Computed values

GGA-PBEsol run on rock-salt HfN, neutral N vacancy, calculated in a cell of 32 atoms finished: average displacement of first-nearest-neighbor atoms away from the defect site = 0.003 Å, maximum atomic displacement in the host lattice = 0.022 Å
GGA-PBEsol run on Y₁₀Ge₃Si₃ in P6̄2m, no. 189, neutral Y vacancy (next to 3 Ge), 32 atoms per supercell, pure elements as reference (remark: doubtful: it includes the strain energy of another functional's geometry) finished: defect formation energy = 3.29 eV
GGA-PBE run on zinc-blende HgSe finished: bulk modulus K = 42 GPa; vs measured: bulk modulus = 50 GPa
PET-MAD-S 1.6 (machine-learned potential) run on NaGaSe₂ in I4/mcm, no. 140 finished: enthalpy of formation = -1.01 eV per atom
PET-OMAD-S+D3(BJ) (machine-learned potential) run on In₃Se₂S in Cm, no. 8, isolated sheet, layer count 2 finished: energy of cleavage = 0.50 J/m2
GGA-PBE run on AlInO3 in P63/mmc, (10-10) surface, 11.3 Å film (remark: doubtful: it includes the strain energy of another functional's geometry) finished: surface energy = 0.89 J/m2
LDA run on TiWCN in P3m1, no. 156 finished: wavenumber of the lowest-lying optical phonon at the Brillouin zone centre (negative if imaginary) = 197.4 cm^-1
GGA-PBEsol run on RbNaLi₂O₂ in Pmn2₁, no. 31 finished: ε(0) = 8.4